DFT results

BCT-zinc oxide, under 6 GPa pressure / DFT (PBEsol) (remark: without LO-TO splitting) / highest zone-center phonon: 598 cm-1 [measured: ZnO (P63mc): highest zone-centre phonon 552 cm⁻¹ (the silent B1 mode, at 10 K, by inelastic neutron scattering, on a single crystal)]
gallium bismuthide (space group P4/mmm) / DFT (PBE) / density: 8.660 g/cm³ / mean distance to the nearest neighbour: 3.335 Å / lattice constant a: 3.400 Å / lattice constant c: 4.622 Å / mean distance from the Bi site to its 12 nearest neighbours: 3.357 Å